Computed values

## Al4Ga4Fe4Sc (I4/mmm)
TM results
mean density of states in a window of roughly ±0.4 eV centred on EF: 0.510 states/eV per atom
spin polarization P close to the Fermi level: -26.85 %
largest atomic spin magnetic moment: 1.511 μB

## Zn3CdSe4 (Amm2), tellurium-on-selenium substitution (next to 2 Cd and 2 Zn), 1 in every 16 substituted
MS1 results
calculated largest energy gap near the Fermi level: 1.155 eV
calculated energy gap between occupied and unoccupied states: 1.155 eV
experiment: Zn3CdSe4 (alloy, F-43m): band gap 2.46 eV (film, 15 K, photoluminescence)

## Nb2S (100) surface (C2/m), d_slab = 6.8 Å
r2SCAN results
mean density of states in a window of roughly ±0.2 eV centred on EF: 0.591 states/eV per atom

## rhombohedral bismuth ferrite, silver-on-bismuth substitution, 1 in every 6 substituted
r2SCAN results
total spin moment ms of the cell: 0.000 μB
largest atomic spin magnetic moment: 3.880 μB